With DFT (LDA), we obtain for CdPbS$_{2}$ (space group P4/mmm) a lowest optical phonon at the zone centre (negative if imaginary) of 46.16 cm⁻¹.

With PET-OMat-S (machine-learned potential), we obtain for C$_{2}$HfTa (space group P4/mmm) a volume of 11.8 Å³ per atom.

With DFT (PBE), we obtain for ramsdellite MnO$_{2}$ (space group Pnma) (+3% (001) biaxial strain) a lattice constant a of 9.571 Å, a lattice constant b of 2.956 Å, a lattice constant c of 4.417 Å, a density of 4.620 g/cm³, a mean distance to the nearest neighbour of 1.909 Å and a shortest distance from O to its first shell of neighbours of 1.899 Å. Experimentally, MnO2 (Pnma) has a = 9.273, b = 2.864, c = 4.522 Å (298 K, time-of-flight neutron powder diffraction, on the paper's own axes). Experimentally, unstrained MnO2 (ramsdellite, Pnma) has a density of 4.83 g/cm³ (measured specific gravity).

With DFT (PBEsol), we obtain for Zn2SSe (space group R3m) (at 3 GPa) a change in volume of -3.743 %.